DFT results

UOTe (P4/nmm) | LDA (remark: doubtful) | density of electronic states g(E) within roughly 0.4 eV on either side of the Fermi level: 1.753 states/eV per atom | spin polarization around the Fermi energy: 85.88 %
MgZnPN$_{3}$ (Cm), 1:1 superlattice | PET-OMat-S (machine-learned potential) | Hill shear modulus: 91.45 GPa | Hill-averaged Young's modulus: 230.0 GPa | Γ-point frequency of the computational cell's topmost phonon branch: 984.4 cm-1 | Poisson's ratio (Hill): 0.258 | longitudinal sound velocity v$_{l}$ (polycrystalline): 8.244 km s⁻¹ | transverse wave speed c$_{T}$ in a polycrystalline solid: 4.711 km s⁻¹
Rb$_{2}$K$_{2}$ZnCdPbSn (Cm), 2:2 superlattice | GW (G0W0@r2SCAN) | calculated bandgap energy: 0.8 eV
InBiV$_{2}$O$_{8}$ (I$\bar{4}$), 1:1 superlattice | mBJ | hole effective mass m$_{h}$* harmonically averaged over directions: 2.950 m₀ | median optical excitation energy: 6.403 eV
Hf2CoNi (P21/m) | MACE-MPA-0 (machine-learned potential) | ΔH$_{f}$: -0.5 eV atom⁻¹
CoTeS (Pmn21) | PBEsol+DMFT (remark: doubtful: the result may owe much to the strain of another method's geometry) | largest screened d-shell local moment in the paramagnetic phase: 0.654 Bohr magnetons | mass enhancement m*/m: 2.207
CaFe$_{2}$Ni$_{3}$ (P6/mmm) | PBEsol | density of electronic states g(E) within roughly 0.4 eV on either side of the Fermi level: 0.827 states/eV per atom | spin polarization around the Fermi energy: -61.17 % | largest local spin magnetic moment μ$_{spin}$: 2.665 Bohr magnetons
TiNiGe (Pnma) | HSE06 | calculated bandgap energy: 0.0 eV
HfTi$_{6}$In (P$\bar{6}$m2) | HSE06 | density of electronic states g(E) within roughly 0.4 eV on either side of the Fermi level: 0.634 states/eV per atom
fergusonite LuNbO$_{4}$ | SevenNet-l3i5+D3(BJ) (machine-learned potential) | volume: 12 Å3/atom
Sr4NiCo3 (Pmm2) | BEEF-vdW | magnetization M: 0.3 μB per atom
PbAt2, sheet, two layers, turned 180°, At over Pb | PBEsol+SOC | EA: 4.3 eV
LaAuO3 (Ama2) | PBEsol | median optical excitation energy: 5.998 eV
MoCr$_{2}$ (Fd$\bar{3}$m) | SCAN | density of electronic states g(E) within roughly 0.4 eV on either side of the Fermi level: 1.229 states/eV per atom
Lu6Al2CO (P4/mmm), 1 + 1 superlattice | vdW-DF-C09 | density of electronic states g(E) within roughly 0.4 eV on either side of the Fermi level: 0.456 states/eV per atom
3R-NbSe$_{2}$ | TASK | density of electronic states g(E) within roughly 0.4 eV on either side of the Fermi level: 0.686 states/eV per atom
SrCaAu$_{2}$Zn$_{2}$ (P2$_{1}$/c), 2:2 superlattice | r²SCAN | ΔH$_{f}$: -0.6 eV atom⁻¹
cubic perovskite CaTiO$_{3}$ | HSE06 | calculated bandgap energy: 3.4 eV; vs observed: CaTiO3 (Pnma): band gap 3.2 eV (powder, 295 K, UV-vis absorption)
TiW (Pm$\bar{3}$m) | r²SCAN | ΔH$_{f}$: 0.1 eV atom⁻¹
Lu2SbAs (R-3m) | PET-MAD-S 1.6 (machine-learned potential) | Hill shear modulus: 54.10 GPa | Hill-averaged Young's modulus: 130.7 GPa | elastic modulus C$_{11}$: 144.4 GPa | elastic modulus C$_{12}$: 35.12 GPa | elastic modulus C$_{13}$: 46.04 GPa | elastic modulus C$_{33}$: 127.5 GPa
PdPtB (Pmn2$_{1}$), 1:1 superlattice | mBEEF | volume: 13 Å3/atom
SrRhNiBiSb (Pma2), 2:2 superlattice | PBEsol | volume: 22 Å3/atom
NbSiAs (P4/nmm) | PET-OMat-S (machine-learned potential) | ΔH$_{f}$: -0.6 eV atom⁻¹
CeSnO$_{4}$ (P4/nmm), 2:2 superlattice | PBEsol | ΔH$_{f}$: -2.4 eV atom⁻¹